{"compound": "Cr3Pb3STe5", "space_group": "Cm", "method": "PET-OMat-S (machine-learned potential)", "energy of formation [eV/atom]": -0.2}
{"compound": "BaSmPt4", "space_group": "F-43m", "method": "r²SCAN", "volume [Å³/atom]": 20}
{"compound": "monoclinic Hf₂PtSe₃Te₃", "space_group": "Cm", "system": "+1.6% uniaxial strain along [100]", "method": "r2SCAN+rVV10", "calculated smallest direct gap [eV]": 0.649}
{"compound": "monoclinic Pt₂Sn₃", "space_group": "P2₁/m", "system": "+1.5% biaxial strain in the (010) plane", "method": "BEEF-vdW", "density of states within about 0.2 eV of the Fermi level [states/eV per atom]": 0.397, "mean in-plane stress, positive in tension [GPa]": 1.124}
{"compound": "monoclinic AuBi₂F₈", "space_group": "C2/m", "method": "r²SCAN", "remark": "doubtful: it includes the strain energy of another functional's geometry", "energy of formation [eV/atom]": -2.1}
{"compound": "triclinic InAu₂Bi", "space_group": "P1̄", "method": "r²SCAN", "density of states within about 0.4 eV of the Fermi level [states/eV per atom]": 0.331, "energy relative to the Pmmn order [meV/atom]": -0.975}
{"compound": "orthorhombic chlorogermane", "space_group": "Cmc2₁", "system": "at 4 GPa", "method": "MGGAC", "remark": "doubtful", "mean electron mass [m_e]": 0.56}
{"compound": "monoclinic As₂TeSeBr₂", "space_group": "Pm", "method": "rev-vdW-DF2", "volume [Å³/atom]": 28}
{"compound": "NaLi2Ba3SbBi2", "space_group": "Imm2", "method": "GGA-PBEsol", "energy of formation [eV/atom]": -0.9}
{"compound": "orthorhombic CaZrN₂", "space_group": "Imma", "method": "PET-OMAD-S (machine-learned potential)", "energy relative to the R-3m order [meV/atom]": 123.3}
{"compound": "PbH3Br", "space_group": "Cmc21", "system": "at 5 GPa", "method": "HSE06+D3", "mean electron mass [m_e]": 0.28}
{"compound": "Ba2IrO4", "space_group": "I4/mmm", "system": "+2% biaxial strain in the (001) plane", "method": "HISS+SOC", "density of states within about 0.2 eV of the Fermi level [states/eV per atom]": 0.208, "energy relative to the unstrained cell [meV/atom]": 11.15, "mean in-plane stress, positive in tension [GPa]": 5.542}
{"compound": "SrC2-II", "space_group": "C2/c", "method": "GGA-PBEsol", "density [g/cm³]": 3.312, "mean distance to the nearest neighbour [Å]": 1.749, "lattice constant a [Å]": 6.953, "lattice constant b [Å]": 4.372, "lattice constant c [Å]": 7.728, "β of the conventional cell [°]": 107.7, "observed": "a = 7.045, b = 4.468, c = 7.684 Å (powder X-ray diffraction, on the paper's own axes); SrC2 (tetragonal, I4/mmm): density = 3.2 g/cm³"}
{"compound": "tetragonal Ba₂SnTiO₆", "space_group": "P4/mmm", "system": "started as Pmm2", "method": "r²SCAN", "density [g/cm³]": 6.629, "mean distance to the nearest neighbour [Å]": 2.176, "lattice constant a [Å]": 5.744, "lattice constant c [Å]": 4.079, "shortest distance from Sn to another atom [Å]": 2.039}
{"compound": "monoclinic Ca₂CuGe₂", "space_group": "C2/m", "system": "+1% uniaxial strain along [100]", "method": "GGA-PBEsol", "volume [Å³/atom]": 21}
{"compound": "orthorhombic Y₅ScFe₂O₂", "space_group": "Amm2", "system": "on the lattice of Y5ScGa2O2", "method": "GGA-PBEsol", "remark": "doubtful", "mean distance to the nearest neighbour [Å]": 2.474, "mean distance from the Fe site to its 8 nearest neighbours [Å]": 2.931}
{"compound": "rhombohedral YAl₃O₆", "space_group": "R3̄", "method": "vdW-DF", "mean electron mass [m_e]": 0.47}
{"compound": "orthorhombic ScPdGa", "space_group": "Pnma", "method": "SevenNet-l3i5 (machine-learned potential)", "bulk modulus [GPa]": 103}
{"compound": "trigonal SnPdTe₃Se", "space_group": "P3m1", "method": "AM05", "density of states within about 0.2 eV of the Fermi level [states/eV per atom]": 0.453}
{"compound": "trigonal TaNb₂CN₂", "space_group": "P3m1", "method": "r²SCAN", "volume [Å³/atom]": 11}
{"compound": "orthorhombic ordered Hg₀.₇₅Cd₀.₂₅S₀.₅Se₀.₅", "space_group": "Cmm2", "method": "Stillinger-Weber (force field)", "shear modulus (Hill average) [GPa]": 24.56, "Young's modulus (Hill average) [GPa]": 64.68, "Poisson's ratio (Hill average)": 0.317, "longitudinal speed of sound in a polycrystal [km/s]": 3.532, "transverse speed of sound in a polycrystal [km/s]": 1.830, "elastic Debye temperature [K]": 204.6}
{"compound": "TiMoCo6", "space_group": "P-6m2", "system": "-2% biaxial strain in the (0001) plane", "method": "r²SCAN", "volume [Å³/atom]": 11}
{"compound": "FeO4", "space_group": "I-42m", "method": "rev-vdW-DF2", "elastic constant C33 [GPa]": 25.16, "elastic constant C44 [GPa]": 6.14, "Poisson's ratio (Hill average)": 0.319}
{"compound": "hexagonal MoIr₃", "space_group": "P6₃/mmc", "method": "PBEsol+DMFT", "largest lasting moment of a d shell in the paramagnet [μB]": 0.077, "largest instantaneous moment of a d shell [μB]": 1.759, "mass enhancement of the quasiparticles": 1.033}
{"compound": "cubic Ti₆IrBi", "space_group": "Pm3̄", "method": "PET-OMat-S (machine-learned potential)", "remark": "without LO-TO splitting", "top optical phonon [cm-1]": 317}
{"compound": "tetragonal FeIr₂Al₄", "space_group": "I4/mmm", "method": "GGA-PBEsol", "elastic constant C33 [GPa]": 323.2, "elastic constant C44 [GPa]": 115.1, "Poisson's ratio (Hill average)": 0.265, "longitudinal speed of sound in a polycrystal [km/s]": 6.000, "transverse speed of sound in a polycrystal [km/s]": 3.395, "elastic Debye temperature [K]": 463.5}
{"compound": "C12H10Cl2HgN2O4", "space_group": "P-1", "system": "at 2 GPa", "method": "rVV10", "remark": "doubtful", "hole mass (harmonic mean over directions) [m_e]": 1.986}
{"compound": "orthorhombic ordered Mg₀.₂Hg₀.₂Zn₀.₆S", "space_group": "Imm2", "method": "WC", "energy of formation [eV/atom]": -0.9}
{"compound": "cubic TaMoW₂", "space_group": "Fm3̄m", "method": "PET-MAD-S 1.6 (machine-learned potential)", "bulk modulus [GPa]": 205}
{"compound": "tetragonal InTaNi₂", "space_group": "P4/mmm", "system": "on the lattice of AlTaNi2", "method": "r2SCAN+rVV10", "density of states within about 0.2 eV of the Fermi level [states/eV per atom]": 0.717, "mean Fermi velocity [10⁵ m/s]": 4.718}
{"compound": "orthorhombic Fe₇Ni", "space_group": "Pmmm", "method": "LDA", "density of states within about 0.2 eV of the Fermi level [states/eV per atom]": 1.154, "spin polarisation near the Fermi level [%]": -19.79, "largest spin moment on one atom [μB]": 2.627}
{"compound": "rhombohedral VFe₄AlSi₂", "space_group": "R3m", "system": "-2.4% uniaxial strain along [0001]", "method": "r²SCAN", "density of states within about 0.4 eV of the Fermi level [states/eV per atom]": 0.409, "energy relative to the unstrained cell [meV/atom]": 8.117, "uniaxial stress, positive in tension [GPa]": -10.36}